Calculated properties

## Li3HoBr6 (space group C2/m)
r²SCAN+rVV10 results
K0: 21 GPa

## GaOCl (space group Pca21)
HSE06 hybrid DFT results
calculated minimum direct band gap: 4.37 eV

## Cs2RbAlBr6 (space group I4/m)
r²SCAN+rVV10 results
E_f: -1.74 eV atom⁻¹

## Sr2NCl (space group R-3m)
DFT (PBE) results
E_f: -1.44 eV atom⁻¹

## CsTlSiO4 (space group Cc)
DFT (PBE) results
V/N: 19.3 A^3/atom

## Zr2Co2Pb (space group Cmmm)
r2SCAN meta-GGA results
maximum local moment m_max: 1.25 μB
μ_0M_s: 0.00 T
spin polarization ratio at the Fermi energy (absolute value): 0.0 %
energy change from FM to the most stable non-FM ordering: -13 meV per magnetic atom

## Ti3AlH (space group Pm-3m)
r2SCAN meta-GGA results
calculated density: 4.24 g cm⁻³
ΔE vs. competing phases: -17 meV/atom
E_coh per atom: 4.40 eV atom⁻¹
N(EF): 0.80 per eV per atom

## YRhP (space group Pnma)
r2SCAN meta-GGA results
calculated density: 7.19 g cm⁻³
ΔE vs. competing phases: 51 meV/atom
N(EF): 0.55 per eV per atom

## rock-salt BaTe
AFQMC on the volume (against r²SCAN) results
volume correction ΔV/V from AFQMC: -2.1 %

## 3R-AgNiO2 (space group R-3m)
r2SCAN meta-GGA results
E_f: -0.80 eV atom⁻¹

## Sc3TcPt2Sb3 (space group Imm2)
r²SCAN+rVV10 results
calculated VBM–CBM gap: 0.00 eV

## MnThI6 (space group C2)
r²SCAN+U+rVV10 results
calculated VBM–CBM gap: 2.98 eV

## SrEuAs2 (space group P-62m)
r²SCAN+rVV10 results
V/N: 29.2 A^3/atom

## Ni2FeCl6 (space group P4_2/mnm)
r²SCAN+U results
maximum local moment m_max: 3.60 μB
μ_0M_s: 0.00 T
energy change from FM to the most stable non-FM ordering: -38 meV per magnetic atom

## Cs2LaLuO4 (space group C2/m)
r2SCAN meta-GGA results
calculated density: 6.86 g cm⁻³
ΔE vs. competing phases: 21 meV/atom
E_coh per atom: 5.42 eV atom⁻¹

## Ni3Sn2S2 (space group I2_13)
r2SCAN meta-GGA results
E_f: -0.36 eV atom⁻¹

## monoclinic Li3BN2
r2SCAN meta-GGA results
calculated density: 1.78 g cm⁻³
ΔE vs. competing phases: -203 meV/atom
E_coh per atom: 4.38 eV atom⁻¹
expt.: density = 1.737 g/cm³ (β, monoclinic, calculated from X-ray cell)

## K3NaPt2As4 (space group Pmmn)
r²SCAN+rVV10 results
V/N: 25.6 A^3/atom

## RbNi(SeH)Se (space group P2_1/m)
HSE06 hybrid DFT results
calculated minimum direct band gap: 2.19 eV

## K3Ta3O6(BO3)2 (space group P-62m)
HSE06 hybrid DFT results
V/N: 13.1 A^3/atom
expt.: volume = 13.02 Å³/atom (diffraction)

## C-type AlP3O9, compare: mixture
DFT (PBEsol) results
Eg (PBEsol): 5.83 eV

## Ca2VCo2Ge5 (space group Ibam), no spin
r2SCAN meta-GGA results
calculated density: 6.08 g cm⁻³
E_coh per atom: 4.14 eV atom⁻¹
N(EF): 0.44 per eV per atom

## Sc2CoIn (space group P4/mmm)
r2SCAN meta-GGA results
V/N: 19.1 A^3/atom

## TmHfS (space group Pnma)
r2SCAN meta-GGA results
calculated density: 9.69 g cm⁻³
ΔE vs. competing phases: 247 meV/atom
N(EF): 0.61 per eV per atom